{"compound": "HfO4Ti (010) surface", "space_group": "P21/m", "system": "5.8 Å film", "method": "DFT (PBEsol)", "ionisation energy [eV]": 7.60}
{"compound": "Au4Al5Ga3", "space_group": "P-43m", "method": "DFT (PBE)", "E_form [eV per atom]": -0.35}
{"compound": "BiCuOSe (100) surface", "space_group": "P4/nmm", "system": "9.7 Å film", "method": "DFT (PBEsol)", "work function Φ [eV]": 4.25}
{"compound": "S3Sn2Te", "space_group": "R-3m", "system": "neutral hydrogen interstitial, 24-atom cell", "method": "DFT (PBEsol)", "greatest distance moved by any host atom [Å]": 0.366}
{"compound": "Cs2TlFeF6", "space_group": "Fm-3m", "system": "(110) surface, 6.6 Å film", "method": "DFT (PBE)", "largest on-site spin moment [Bohr magnetons]": 3.850}
{"compound": "Na2La2Sb2O", "space_group": "Imm2", "method": "DFT (PBE)", "lattice parameter a [Å]": 4.687, "cell parameter along the b axis [Å]": 4.779, "lattice parameter c [Å]": 17.16, "mass per unit volume [g/cm³]": 5.038, "average nearest-neighbor distance [Å]": 2.722, "minimum atomic pair distance r_min [Å]": 2.356}
{"compound": "AlB6N7", "space_group": "R3", "system": "C substituting for N (site 2 of 3), 1 in 28", "method": "DFT (r2SCAN)", "cell spin magnetic moment [Bohr magnetons]": 1, "largest on-site spin moment [Bohr magnetons]": 0.264}
{"compound": "wurtzite BP", "space_group": "P63mc", "system": "(10-10) surface, 11.0 Å film", "method": "DFT (PBEsol)", "average nearest-neighbor distance [Å]": 1.912, "height difference between the highest and lowest nuclei in the film [Å]": 9.190, "minimum atomic pair distance r_min [Å]": 1.825}
{"compound": "InLiO2", "space_group": "R-3m", "method": "PBE+U", "calculated bandgap [eV]": 2.25, "measured": "InLiO2 (I41/amd): optical gap = 4.0 eV (from a Tauc plot, at an unstated temperature, by diffuse reflectance, on a powder)"}
{"compound": "TaN", "system": "(10-10) film, about 8 Å thick, with V for the outermost Ta", "method": "DFT (PBEsol)", "average nearest-neighbor distance [Å]": 2.110, "distance between the outermost atomic planes [Å]": 6.008, "nearest-neighbour separation between a substitutional atom and the host film [Å]": 2.055}
{"compound": "Al2CO (11-20) surface", "space_group": "P-6m2", "system": "8.6 Å film", "method": "DFT (LDA)", "calculated direct gap Eg,dir [eV]": 2.477}
{"compound": "AlIn2N3", "space_group": "Cmc21", "method": "PET-OMat-S (machine-learned potential)", "volume [A^3/atom]": 14.0}